wurtzite aluminum arsenide; DFT-PBEsol; volume 22.9 Å³ per atom [experiment: AlAs (F-43m): volume 22.67 Å³/atom (diffraction)]
fluorite-type Al2Cu in Fm-3m, (110) facet, 6.1 Å thick film; rev-vdW-DF2; density of states within about 0.2 eV of the Fermi level 0.439 states/eV per atom
WMoC in P3m1; DFT-PBEsol; formation energy -0.09 eV per atom
zincblende indium(III) nitride; DFT-PBE; lattice constant a 5.052 Å; density 6.638 g/cm³; mean distance to the nearest neighbour 2.187 Å; mean distance from In to its 4 nearest neighbours 2.187 Å [experiment: a = 4.98 Å (cubic, 300 K), density 6.97 g/cm³ (cubic, X-ray)]
Hg2ZnTe3 in Cm; SCAN; computed gap between filled and empty levels 0.000 eV
VMoB4 in Pmmm, neutral vanadium vacancy defect, cell size N_atoms = 24; DFT (LDA); density of states within about 0.4 eV of the Fermi level 0.358 states/eV per atom
ordered Sn0.25Si0.25Ge0.5 in I-42d, (110) facet, slab thickness 6.3 Å, H-passivated; DFT (LDA); ionization potential 4.81 eV
2H-tungsten diselenide, neutral tungsten vacancy defect, W-rich limit, 24-atom supercell; rev-vdW-DF2 (remark: doubtful: it includes the strain energy of another functional's geometry); formation energy 4.65 eV
ordered In0.5Ga0.5N in R-3m, (11-20) facet, 9.4 Å thick film; DFT-r2SCAN; ionization potential 4.81 eV
Co2GeSi in P21, (100) surface, 4.5 Å film; DFT-PBE; work function 4.32 eV
Sn3GeO8 in Immm; HSE06@PBE; computed widest gap near the Fermi level 2.714 eV; computed gap between filled and empty levels 2.714 eV
CoRuCu2Al8 in I4/mmm; MACE-MPA-0 (machine-learned potential); bulk modulus 114 GPa